{"compound": "WFe3Si2", "space_group": "P4/mmm", "system": "+1.5% uniaxial strain along [100], other dimensions held", "method": "HSE12", "theoretical band gap [eV]": 0.00}
{"compound": "tetragonal SrCu2O2", "space_group": "#141", "system": "uniaxial [110] strain of -1.6%", "measured": "unstrained SrCu2O2 (I41/amd): band gap 3.3 eV", "method": "HSE06", "theoretical band gap [eV]": 3.08}
{"compound": "rhombohedral BeZnTe2", "space_group": "#160", "method": "DD-PBE0", "theoretical band gap [eV]": 2.50}
{"compound": "trigonal HfMoSe2Te2", "space_group": "#164", "method": "HISS", "theoretical band gap [eV]": 0.00}
{"compound": "CuInAg", "space_group": "P21/m", "system": "on the lattice of CuInSn", "method": "r2SCAN+SOC", "theoretical band gap [eV]": 0.00}
{"compound": "orthorhombic Ga3AlAs2Bi2", "space_group": "#35", "method": "LAK", "theoretical band gap [eV]": 0.00}
{"compound": "cubic Au2AgZn", "space_group": "#225", "system": "under 16 GPa", "method": "WC", "theoretical band gap [eV]": 0.00}
{"compound": "monoclinic Al2Cu", "space_group": "#12", "measured": "Al2Cu (Al2Cu type, I4/mcm): band gap 0 eV (a metal, no gap)", "method": "HSE06", "theoretical band gap [eV]": 0.00}